First-principles data

When C3Ge2Si3 (P3m1, #156) is calculated with r2SCAN, the wavenumber of the lowest-lying optical phonon at the Brillouin zone centre (negative if imaginary) is 73.18 1/cm.
When S3Se3SnZr2 (P3m1, #156) is calculated with HSE06+D3(BJ), the calculated direct gap Eg,dir is 1.728 eV.
When HfNbTa (I4mm, #107) is calculated with LDA, the density of states N(E) averaged over approximately EF ± 0.2 eV is 1.419 states/eV per atom, the Fermi-surface average of vF is 3.632 10⁵ m/s, the direction-averaged ωp is 6.059 eV, the ωp (basal plane) is 6.555 eV, the Drude plasma frequency for light polarized along c is 4.921 eV and the ⟨ρλ⟩ (orientational average) is 6.090 10⁻¹⁶ Ω m².
When Ge2MgRh2Sr (P-3m1, #164) (same cell size and shape as CaMgRh2Ge2) is calculated with AM05, the density of states N(E) averaged over approximately EF ± 0.2 eV is 0.521 states/eV per atom.
We ran HSEsol+SOC on HfLuNZr2 (P4/mmm, #123) and found that its density of states N(E) averaged over approximately EF ± 0.2 eV is 0.727 states/eV per atom.
We ran HSE06 on In5P2AsSb2 (I-4m2) and found that its ΔEf is -0.26 eV atom⁻¹.
We ran PET-OMAD-S (machine-learned potential) on AuCuO4Sc2 (P-6m2, #187) (at 4 GPa) (remark: without LO-TO splitting) and found that its highest optical phonon frequency at Γ is 743 1/cm.
When Ta2FeCoNi4 (Cmmm) is calculated with r2SCAN+rVV10, the total magnetic moment per atom is 0.41 μ_B/atom.
When Ru6TaW (P-6m2, #187) is calculated with r2SCAN, the density of states N(E) averaged over approximately EF ± 0.2 eV is 1.256 states/eV per atom.
We ran SCAN on Ag3Mg4Sc (Im-3m, #229) (remark: doubtful: it includes the strain energy of another functional's geometry) and found that its ΔH_mix relative to MgSc (Pm-3m) and MgAg (Pm-3m) is 119.8 meV per atom.
When ordered Mg0.5Hg0.5S (R-3m, #166) is calculated with PET-OMAD-S+D3(BJ) (machine-learned potential), the wavenumber of the lowest-lying optical phonon at the Brillouin zone centre (negative if imaginary) is 101.4 1/cm.
In experiments on unstrained O4WZn (P2/c), the volume is 11.07 Å³/atom (293 K, diffraction). When wolframite-type O4WZn (uniaxially strained by +1.2% along [001]) is calculated with r2SCAN, the mean atomic volume is 11.0 Å3/atom.
We ran Stillinger-Weber (force field) on Hg2Zn3S5 (R3m) (+2% uniaxial strain along [11-20]) and found that its strain energy is 2.375 meV per atom and its uniaxial tensile stress (negative in compression) is 1.771 GPa.
When Rh2Sn2Sr (Fmmm, #69) is calculated with rev-vdW-DF2, the density of states N(E) averaged over approximately EF ± 0.4 eV is 0.482 states/eV per atom.
We ran HSE06 on MgPtSbZn (F-43m, #216) and found that its calculated electronic band gap is 0.00 eV.
In the lab, Ga2O3 (C2/m) shows a volume of 10.44 Å³/atom (273 K, diffraction). We ran GFN1-xTB (tight binding) on beta-Ga2O3 (C2/m) and found that its mean atomic volume is 11.2 Å3/atom.
When ClSbSe (P21/m, #11) is calculated with LDA, the ΔEf is -0.65 eV atom⁻¹.
We ran PBEsol on As2Cs2K2Zn (R-3m, #166) (same cell size and shape as Cs2K2ZnSb2) (remark: without LO-TO splitting) and found that its highest optical phonon frequency at Γ is 290 1/cm.
When Ruddlesden-Popper Ba2SnO4 (I4/mmm) (+1% uniaxial strain along [001], other dimensions held) is calculated with HSE06, the calculated electronic band gap is 4.36 eV.
We ran r2SCAN on Au2InSb (R-3m, #166) (uniaxially strained by +2.4% along [1-100]) and found that its mean atomic volume is 22.8 Å3/atom.
We ran PBEsol on chalcopyrite MgP2Si (uniaxially strained by -2.25% along [001]) and found that its strain energy is 0.945 meV per atom and its uniaxial tensile stress (negative in compression) is -0.619 GPa.
When Li2Se2SnSrTe2 (Fmm2, #42) is calculated with r2SCAN-L, the mean atomic volume is 28.9 Å3/atom.
We ran PET-MAD-S 1.6 (machine-learned potential) on Li4RaSb2 (R-3m) (+0.5% biaxial strain in the (0001) plane) and found that its wavenumber of the lowest-lying optical phonon at the Brillouin zone centre (negative if imaginary) is 44.61 1/cm.
We ran HISS on ordered Sn0.375Ge0.25Si0.375 (P3m1, #156) and found that its wavenumber of the lowest-lying optical phonon at the Brillouin zone centre (negative if imaginary) is 40.48 1/cm.
We ran OFR2 on Ba2BiO6Sn (Fm-3m, #225) and found that its ΔEf is -2.11 eV atom⁻¹.
When BrClCuLi4N (Imm2, #44) (-0.5% isotropic strain within the (010) plane) is calculated with GW (G₀W₀@r2SCAN), the calculated direct gap Eg,dir is 2.078 eV.
We ran PBEsol on ordered CdSe0.25S0.75 (P-43m, #215) and found that its highest zone-center phonon frequency of the computed cell is 277.3 1/cm and its ΔH_mix relative to CdS (F-43m) and CdSe (F-43m) is 4.499 meV per atom.
When AlAsGa3N3 (P3m1, #156) is calculated with PET-OMat-S (machine-learned potential), the mean atomic volume is 13.9 Å3/atom.
When Be2Ge2P3As (C2) is calculated with HSE06, the calculated direct gap Eg,dir is 1.795 eV and the harmonic average of the effective mass of holes over crystal directions is 0.245 m₀.
We ran PET-OMat-S (machine-learned potential) on GePd3Si2Ti3 (P-62m, #189) and found that its wavenumber of the lowest-lying optical phonon at the Brillouin zone centre (negative if imaginary) is 90.59 1/cm.
Experiment gives S2Si (I-42d) a volume of 21.34 Å³/atom (diffraction). When S2Si (Pna21, #33) is calculated with r2SCAN+D4, the mean atomic volume is 21.5 Å3/atom.
We ran HSE06 on As2Mg (I4122, #98) (at 3 GPa) and found that its calculated direct gap Eg,dir is 1.562 eV.